{"formula": "CaZrPd4P4", "sg": "C2/m, no. 12", "case": "+0.5% equibiaxial strain in (100)", "xc": "PW91", "electronic density of states near the Fermi level (within about 0.2 eV) [states/eV per atom]": 0.343}
{"formula": "LuSc5Ta2O14", "sg": "C2, no. 5", "xc": "PBEsol", "atomic volume [Å³ per atom]": 12}
{"formula": "2H-GaSb", "case": "+1% equibiaxial strain in (0001)", "xc": "r2SCAN", "elastic strain energy [meV atom⁻¹]": 2.000, "average in-plane normal stress (+ tensile, − compressive) [GPa]": 1.271}
{"formula": "MnZnAl4Te8", "sg": "C2, no. 5", "case": "-0.5% equibiaxial strain in (001)", "xc": "PBEsol", "lattice parameter a [angstrom]": 13.40, "cell parameter along the b axis [angstrom]": 5.861, "c [angstrom]": 11.82, "D_calc [g/cm³]": 4.965, "⟨dNN⟩ [angstrom]": 2.638, "shortest bond length from Mn to its first coordination sphere [angstrom]": 2.669}
{"formula": "NiS", "sg": "Fm-3m, no. 225", "case": "-0.5% equibiaxial strain in (001)", "xc": "PBEsol", "atomic volume [Å³ per atom]": 13, "expt.": "unstrained NiS (R3m): volume = 14.02 Å³/atom (diffraction)"}
{"formula": "BiFeO3", "sg": "R3m, no. 160", "xc": "r2SCAN", "atomic volume [Å³ per atom]": 13, "expt.": "BiFeO3 (R3c): volume = 12.36 Å³/atom (296 K, diffraction)"}
{"formula": "SbSe3", "sg": "P4/mmm, no. 123", "case": "in the AgSe3 lattice", "xc": "PBEsol", "electronic density of states near the Fermi level (within about 0.2 eV) [states/eV per atom]": 0.488, "Fermi velocity averaged over the Fermi surface [10⁵ m/s]": 11.96}
{"formula": "Hg2SeTe", "sg": "R3m", "case": "at 6 GPa", "xc": "PBEsol", "lattice parameter a [angstrom]": 4.330, "c [angstrom]": 21.23, "D_calc [g/cm³]": 8.785, "⟨dNN⟩ [angstrom]": 2.613, "shortest bond length from Hg to its first coordination sphere [angstrom]": 2.570, "largest Hg–ligand distance in the first coordination shell [angstrom]": 2.729}
{"formula": "MnGeO3", "sg": "R3c, no. 161", "case": "(0001)-plane biaxial strain: -3.6%, cell clamped out of plane", "xc": "PBE", "remark": "doubtful: the gap is so narrow that the bands may be crossed or inverted", "calculated min. direct gap [eV]": 0.169}
{"formula": "NaAs", "sg": "P4/mmm, no. 123", "xc": "PBEsol+D3(BJ)", "electronic density of states near the Fermi level (within about 0.2 eV) [states/eV per atom]": 0.265, "Fermi velocity averaged over the Fermi surface [10⁵ m/s]": 12.15, "structural energy difference relative to the P212121 form [meV atom⁻¹]": 51.24}
{"formula": "InPO4", "sg": "P3_121, no. 152", "xc": "HSE06@PBE", "calculated energy gap [eV]": 5.0, "expt.": "InPO4 (orthorhombic, Cmcm): band gap = 4.5 eV"}
{"formula": "BiOF", "sg": "R-3m, no. 166", "case": "-3.6% equibiaxial strain in (0001)", "xc": "PBEsol", "atomic volume [Å³ per atom]": 15, "expt.": "unstrained BiOF (P4/nmm): volume = 14.57 Å³/atom (diffraction)"}
{"formula": "ScInGa2Al2N6", "sg": "Cm, no. 8", "xc": "PBEsol", "atomic volume [Å³ per atom]": 12}
{"formula": "HfZrNbN3", "sg": "P3m1, no. 156", "case": "+0.8% equibiaxial strain in (0001)", "xc": "r2SCAN", "atomic volume [Å³ per atom]": 12}
{"formula": "TlGaSeTe", "sg": "Cm", "xc": "rev-vdW-DF2", "formation enthalpy [eV atom⁻¹]": -0.2}
{"formula": "MnAl2O4 spinel", "case": "-1.6% equibiaxial strain in (001)", "xc": "rigid-ion Morse (force field)", "atomic volume [Å³ per atom]": 10}